Calculated properties

Calculations on Cd2SnGeO6 [No. 146] ((0001)-plane biaxial strain: +2.4%) with DFT-PBE yield a volume of 13.1 A^3/atom.
Calculations on CoNbO4 [C2/m] with PBE+U yield a volume of 12.2 A^3/atom. As measured, it has a volume of 11.76 Å³/atom (diffraction).
Calculations on La3Ge2N3O4 [No. 71] with PET-OMAD-S (machine-learned potential) yield a volume of 12.6 A^3/atom.
With DFT (r2SCAN), we obtain for In3GaTe2Se2 [No. 5] (-2.4% [001] uniaxial strain) a volume of 30.5 A^3/atom.
Calculations on KFeCl3 [No. 62] ((010)-plane biaxial strain: -0.75%) with DFT-PBEsol yield a volume of 22.1 A^3/atom. In the lab, unstrained KFeCl3 (Pnma) shows a volume of 23.71 Å³/atom (diffraction).
Calculations on NbRe3S4Te4 [No. 160] with DFT-PBEsol yield a volume of 21.6 A^3/atom.
Calculations on Sn3STe2 [No. 164] (-2% [0001] uniaxial strain) with DFT-PBE yield a volume of 29.8 A^3/atom.
With DFT-PBEsol, we obtain for LiAuAsCl [Pmmn] a volume of 19.6 A^3/atom.